Simulation summary

4H-SiC in P63mc, +1.6% uniaxial strain along [11-20] by r2SCAN meta-GGA -> volume 10.4 Å³/atom; vs lab value: unstrained SiC (R3m): volume 10.35 Å³/atom (diffraction)
HfV₂Si₆ in C222 by DFT (PBEsol) -> lowest optical phonon at the zone centre (negative if imaginary) 113.5 cm⁻¹
PdPtTe₂ in C2/m by DFT-LDA (remark: doubtful: it includes the strain energy of another functional's geometry) -> energy of mixing from PdTe and PtTe in the P63/mmc structure -10.68 meV/atom
PdNi5 in Cmmm by HSEsol (remark: doubtful: the cell isn't fully relaxed) -> density of states within about 0.2 eV of the Fermi level 0.307 states/eV per atom, spin polarisation near the Fermi level -23.78 %, largest spin moment on one atom 1.012 μB
Cs₆OTe₂ in P-3m1 by DFT (PBEsol) -> bulk modulus 14 GPa
AuSi in Pnma, on the lattice of AuAl by DFT (PBEsol) -> density of states within about 0.2 eV of the Fermi level 0.382 states/eV per atom
zinc-blende BeS, -1% uniaxial strain along [001] by PBEsol on HSE06 bands + spin-orbit coupling -> electron mobility at 300 K (mean over directions) 572.9 cm²/(V s), electron mobility at 300 K (along the stress) 289.2 cm²/(V s), electron mobility at 300 K (across the stress, on average) 714.7 cm²/(V s), hole mobility at 300 K (mean over directions) 161.3 cm²/(V s), hole mobility at 300 K (along the stress) 160.4 cm²/(V s), hole mobility at 300 K (across the stress, on average) 161.8 cm²/(V s)
B2 ScRu by HSE06 hybrid DFT -> volume 16.2 Å³/atom; vs lab value: volume 16.43 Å³/atom (diffraction)
TiAl₅ in R-3c by r2SCAN+SOC -> density of states within about 0.4 eV of the Fermi level 0.572 states/eV per atom
ScTaAl₄ in F-43m by HSE06 hybrid DFT -> formation energy -0.41 eV/atom
TaTiMo₁₀ in P-1 by PET-MAD-S 1.6 (machine-learned potential) -> volume 15.9 Å³/atom
Mg₂AgSb in Fm-3m by WC -> calculated band gap 0.00 eV
HgZn4S5 in I-4, -0.8% biaxial strain in the (001) plane by r2SCAN+SOC -> energy relative to the unstrained cell 0.698 meV/atom, mean in-plane stress, positive in tension -0.682 GPa
NbAuAl in P-6m2 by r2SCAN meta-GGA -> volume 16.9 Å³/atom
Cu₅AuIn₂ in I4/mmm by PET-OMAD-S (machine-learned potential) (remark: without LO-TO splitting) -> highest zone-center phonon frequency 218 cm-1
Mg₃Pt₆CoNi₂ in C2/m by r2SCAN meta-GGA -> net magnetic moment 0.38 μB/atom
Al₂CO in P-4m2, +2% biaxial strain in the (001) plane, other dimensions held by HSE06 hybrid DFT -> calculated smallest direct gap 2.440 eV
ZrScRh₁₀ in C2/m, -2.25% uniaxial strain along [100] by PET-OMAD-S (machine-learned potential) (remark: without LO-TO splitting) -> highest zone-center phonon frequency 263 cm-1
InGa₅ScSb₇ in R3m by HSE06 hybrid DFT -> calculated band gap 0.67 eV
Ti₄Mo₃Ir in Pmmm by MACE-MPA-0 (machine-learned potential) -> shear modulus (Hill average) 47.03 GPa, Young's modulus (Hill average) 128.6 GPa, Poisson's ratio (Hill average) 0.367, longitudinal speed of sound in a polycrystal 5.002 km/s, transverse speed of sound in a polycrystal 2.291 km/s, elastic Debye temperature 307.9 K
NaAgC2N2 in R-3m by r2SCAN meta-GGA -> static dielectric constant 4.7
Pd2FeAu in P4/mmm by PET-OMat-S (machine-learned potential) -> bulk modulus 141 GPa
Ti₂VW in Fm-3m by DFT-LDA -> density of states within about 0.2 eV of the Fermi level 2.018 states/eV per atom, mean Fermi velocity 3.494 10⁵ m/s, largest spin moment on one atom 0.000 μB, spin polarisation near the Fermi level -6.86 %
NaCdClBr₂ in P2₁/m by r2SCAN+D3(BJ)-ATM -> formation energy -1.57 eV/atom
Be2Cd2STe3 in P-4m2 by MACE-MPA-0 (machine-learned potential) -> formation energy -0.41 eV/atom
tetragonal scheelite BiVO₄, +2% biaxial strain in the (001) plane by r2SCAN meta-GGA -> static dielectric constant 127.2; vs lab value: unstrained BiVO4 (monoclinic scheelite): static permittivity 68 (ceramic, at microwave frequency)
W4S3Se5 in P3m1, +2.4% biaxial strain in the (0001) plane by GFN1-xTB (tight binding) (remark: without LO-TO splitting) -> highest zone-center phonon frequency 406 cm-1
InAlPSb in R3m by DFT (PBEsol) (remark: without LO-TO splitting) -> highest zone-center phonon frequency 337 cm-1
HfSn₂GeO₈ in C2/m, on the lattice of HfTi2GeO8 by r2SCAN meta-GGA -> mean distance to the nearest neighbour 1.918 Å, mean distance from the Sn site to its 6 nearest neighbours 2.012 Å
Ta₂Ti₃N₅ in P-6m2 by r2SCAN+D3(BJ)-ATM -> density of states within about 0.2 eV of the Fermi level 0.274 states/eV per atom, spin polarisation near the Fermi level -71.43 %, largest spin moment on one atom 0.578 μB
InAl₃N₂As₂ in P3m1, at 5 GPa by r2SCAN meta-GGA -> density of states within about 0.2 eV of the Fermi level 0.053 states/eV per atom
Mg₆AgGa₂ in P-62m by TPSS (remark: doubtful: it includes the strain energy of another functional's geometry) -> formation energy -0.15 eV/atom